First-principles data

| Formula | Space group | Theory | Average volume per atom [A^3/atom] | experiment |
|---|---|---|---|---|
| cubic perovskite KCdF<sub>3</sub> | - | PBE0 | 17.2 | KCdF3 (Pnma): volume = 16.13 Å³/atom (diffraction) |
| La<sub>3</sub>Th<sub>2</sub>Te<sub>4</sub>I<sub>2</sub> | R-3m | vdW-DF3-opt2 | 34.4 | - |
| CeFeSi<sub>3</sub> | I4mm | DFT (r2SCAN) | 16.1 | - |
| Cr3O8 | P21/c | r²SCAN+U | 14.0 | - |
| Cr<sub>2</sub>NiSb<sub>3</sub> | R32 | DFT (r2SCAN) | 19.7 | - |
| CaSO<sub>4</sub> | Cmcm | DFT (PBE) | 14.5 | volume = 12.72 Å³/atom (diffraction) |
| SnCl2 | Amm2 | r²SCAN+rVV10 | 25.8 | SnCl2 (Pnma): volume = 26.49 Å³/atom (diffraction) |
| Na4Pt4CdSn | C2 | DFT (r2SCAN) | 22.0 | - |
| EuNb<sub>2</sub>B<sub>6</sub> | P6/mmm | DFT (r2SCAN) | 10.2 | - |
| RbC<sub>8</sub> | Fddd | r²SCAN+rVV10 | 13.2 | - |
| Li<sub>3</sub>RhO<sub>3</sub> | Cm | DFT (r2SCAN) | 8.8 | - |
| Cs<sub>5</sub>I<sub>4</sub>Br | Amm2 | r²SCAN+rVV10 | 46.6 | - |